Benchmark for Ni2NbSn (Fm-3m)

### Volume
| source | value | notes |
|---|---|---|
| B3LYP | 15 Å³/atom | calculated |
| N12 | 14.35 Å³/atom | calculated |
| r2SCAN meta-GGA | 14.53 Å³/atom | calculated |
| HSE06 hybrid DFT | 14.41 Å³/atom | calculated |
| GGA-PBE | 14.9 Å³/atom | calculated |
| vdW-DF2 | 16.04 Å³/atom | calculated |
| LAK | 15.26 Å³/atom | calculated |
| PBE0 | 14.4 Å³/atom | calculated |
| PET-OMat-S (machine-learned potential) | 14.85 Å³/atom | calculated |
| PBE+D3 | 14.39 Å³/atom | calculated |
| GGA-PBEsol | 14.32 Å³/atom | calculated |
| optB86b-vdW | 14.59 Å³/atom | calculated |
| BLYP | 15.61 Å³/atom | calculated |
| DFT-LDA | 13.94 Å³/atom | calculated |
| lab | 14.58 Å³/atom | diffraction |

### Band gap
| source | value | notes |
|---|---|---|
| rMS-RPBEl | 0.00 eV | calculated |
| N12 | 0.00 eV | calculated |
| GGA-PBEsol | 0.00 eV | calculated |
| r2SCAN meta-GGA | 0.00 eV | calculated |
| PBEsol+SOC | 0.00 eV | calculated |
| r²SCAN+rVV10 | 0.00 eV | calculated |
| GGA-PBE | 0.00 eV | calculated |
| optB86b-vdW | 0.00 eV | calculated |
| PBEsol+DMFT | 0.00 eV | calculated |
| HISS | 0.00 eV | calculated |
| HSE06 hybrid DFT | 0.00 eV | calculated |
| GAM | 0.00 eV | calculated |
| LAK | 0.00 eV | calculated |
| DFT-LDA | 0.00 eV | calculated |
| lab | 0 eV | a metal, no gap |

### Density
| source | value | notes |
|---|---|---|
| GGA-PBE | 9.17 g/cm³ | calculated |
| r²SCAN+rVV10 | 9.49 g/cm³ | calculated |
| DFT-LDA | 9.8 g/cm³ | calculated |
| r2SCAN meta-GGA | 9.4 g/cm³ | calculated |
| lab | 9.34 g/cm³ | AlCu2Mn type, powder, X-ray density |

### Lattice constant a
| source | value | notes |
|---|---|---|
| PBE0 | 6.131 Å | calculated |
| BEEF-vdW | 6.224 Å | calculated |
| DFT-LDA | 6.064 Å | calculated |
| GGA-PBE | 6.2 Å | calculated |
| r²SCAN+rVV10 | 6.13 Å | calculated |
| RPBE | 6.246 Å | calculated |
| AM05 | 6.111 Å | calculated |
| optB88-vdW | 6.194 Å | calculated |
| vdW-DF-cx | 6.13 Å | calculated |
| r2SCAN meta-GGA | 6.149 Å | calculated |
| r²SCANh | 6.13 Å | calculated |
| GGA-PBEsol | 6.118 Å | calculated |
| B3LYP | 6.215 Å | calculated |
| HSE06 hybrid DFT | 6.132 Å | calculated |
| lab | 6.156 Å | diffraction |
| lab | 6.162 Å | AlCu2Mn type, powder |

### Debye temperature
| source | value | notes |
|---|---|---|
| GGA-PBE | 259 K | calculated |
| revPBE | 254 K | calculated |
| rev-vdW-DF2 | 264 K | calculated |
| GGA-PBEsol | 273 K | calculated |
| r²SCAN+D3 | 308 K | calculated |
| r²SCAN+D4 | 303 K | calculated |
| HSE06 hybrid DFT | 342 K | calculated |
| BEEF-vdW | 267 K | calculated |
| vdW-DF2 | 221 K | calculated |
| HSEsol | 350 K | calculated |
| HSE06+D3 | 377 K | calculated |
| PBE0 | 346 K | calculated |
| r2SCAN meta-GGA | 307 K | calculated |
| DFT-LDA | 277 K | calculated |
| lab | 206 K | Heusler |
| lab | 208 K | Heusler |